Within PET-OMat-S (machine-learned potential), Hg₂S₆SeTeZn₆ (Imm2) ((001) plane strained biaxially by +1.6%) is found to have a ΔE vs. the undeformed cell of 2.499 meV per atom and an average in-plane stress (tensile positive) of 1.049 GPa. Within r2SCAN+D3(BJ), LiNaSSe₃V₂ (C2/m) ((001) plane strained biaxially by +3%) is found to have a calculated minimum direct band gap of 0.616 eV. Within LDA, CHfInNb (P-3m1) is found to have a DOS within ~0.2 eV of E_F of 0.304 states/eV per atom. Within r2SCAN, Fe2PdPtTe8 (C2/m) (+1% biaxial strain in the (001) plane) (remark: doubtful: the cells may be in different spin or electronic states, so their differences needn't come from the stated change) is found to have a DOS within ~0.4 eV of E_F of 0.563 states/eV per atom, a spin polarization around the Fermi energy of -10.49 %, a maximum spin magnetic moment on a single atom of 2.446 μB, a ΔE vs. the undeformed cell of -1.658 meV per atom and an average in-plane stress (tensile positive) of 0.357 GPa. BaGe₂Ru₂ (Fddd) was studied in r2SCAN, where its unit cell dimension a equals 6.478 angstrom, its unit-cell edge length b equals 10.58 angstrom, its c lattice constant equals 12.62 angstrom, its mass density equals 7.448 g/cm³, its mean NN distance equals 2.605 angstrom and its minimum distance from Ba to its nearest neighbors equals 3.422 angstrom. RbCaH3 (Pm-3m) (+1.6% biaxial strain in the (001) plane) was studied in PBEsol+D3(BJ) (remark: doubtful), where its directionally averaged hole effective mass (harmonic mean) equals 1.196 mₑ. Within r2SCAN+rVV10, CrMoCN (P3m1) (+1% biaxial strain in the (0001) plane) is found to have an atomic volume of 9.3 Å³/atom. Within PBEsol, LaO₆PtSb (P-31c) is found to have an atomic volume of 13.8 Å³/atom. Ca₂MoO₄ (I4/mmm) (cell parameters taken from Sr₂MoO₄) was studied in r2SCAN, where its DOS within ~0.2 eV of E_F equals 0.306 states/eV per atom. Within WC, Al₂LaO₆Y (P-3m1) is found to have a directionally averaged hole effective mass (harmonic mean) of 1.679 mₑ. M'-O₄TaY (P2/c) was studied in r2SCAN, where its calculated VBM–CBM gap equals 4.59 eV. In the lab, O4TaY (P2/c) shows an optical gap of 5.1 eV (at an unstated temperature, from absorption and luminescence, on a powder). Within GW (G0W0 from r2SCAN), Al₆As₂PSb₃ (Cm) is found to have a calculated VBM–CBM gap of 1.51 eV. CdCu₇ (Fm-3m) (under 5 GPa) was studied in HSE06, where its DOS within ~0.2 eV of E_F equals 0.226 states/eV per atom. Within r2SCAN, Mg4Hg2S5Se (P3m1) is found to have an E_f of -1.16 eV per atom. La₃Pt₄Sc (P4/mmm) was studied in PBEsol, where its lowest zone-center optical phonon frequency (negative if imaginary) equals 25.57 1/cm. Mn₃Sn (P6₃/mmc) (under 2 GPa) was studied in PBEsol, where its atomic volume equals 13.1 Å³/atom. trigonal BaSi₂ (P-3m1) (uniaxial strain ε = +0.8% along [11-20]) was studied in vdW-DF3-opt1, where its calculated VBM–CBM gap equals 0.00 eV. Measurements on unstrained BaSi2 (phase not stated) find a band gap of 1.3 eV (approximate value). C₂MgN₂Se₂ (P2₁/c) was studied in r2SCAN+D3(BJ), where its atomic volume equals 19.3 Å³/atom. Au₃InSb₂ (Cmcm) (uniaxial strain ε = -1% along [100]) was studied in BLYP, where its DOS within ~0.4 eV of E_F equals 0.378 states/eV per atom. Sr4SiGeO8 (Cmmm) was studied in r2SCAN, where its E_f equals -2.91 eV per atom. Co₄GaMg₃ (P4/mmm) was studied in PBEsol, where its magnetic moment per atom equals 0.19 μ_B/atom. CdSe₃Zn₂ (P3m1) was studied in PBEsol (remark: without LO-TO splitting), where its ω_max(Γ) equals 227 1/cm. Cu₆PbS₈W (F-43m) was studied in HSE06, where its calculated minimum direct band gap equals 0.772 eV. Within HSE06, C₄HfNbTaTi (P-1) ((100) plane strained biaxially by -1.6%) is found to have a calculated VBM–CBM gap of 0.00 eV. Bi₄Sc₅Se (I4/m) was studied in PET-OMAD-S (machine-learned potential), where its E_f equals -0.92 eV per atom. Within PET-MAD-S 1.6 (machine-learned potential), Ga₃HfZn₃ (R-3m) ((0001) plane strained biaxially by -1.5%) is found to have an atomic volume of 17.4 Å³/atom. Zr2PtRu3Si4 (P-4m2) was studied in PET-OMat-S (machine-learned potential), where its lowest zone-center optical phonon frequency (negative if imaginary) equals -78.13 1/cm. Li3MoO3H3 (R3) was studied in WC (remark: doubtful), where its directionally averaged hole effective mass (harmonic mean) equals 3.218 mₑ. Within r2SCAN+rVV10, Ge₅In₂Sn₃Sr₄Zn₆ (Fmm2) ((001) plane strained biaxially by -0.75%) is found to have an atomic volume of 22.5 Å³/atom. Ba2SrCu3As3 (R32) was studied in PET-OMat-S (machine-learned potential), where its atomic volume equals 24.8 Å³/atom. Within GLLB-SC, C4H10 (P21/c) is found to have a CBM effective mass of 2.14 mₑ. Ga₃Ir₂Mg₂ (C2/m) (+2.4% (001) biaxial strain, out-of-plane dimension fixed) was studied in r2SCAN (remark: doubtful), where its ΔE vs. the undeformed cell equals 11.75 meV per atom.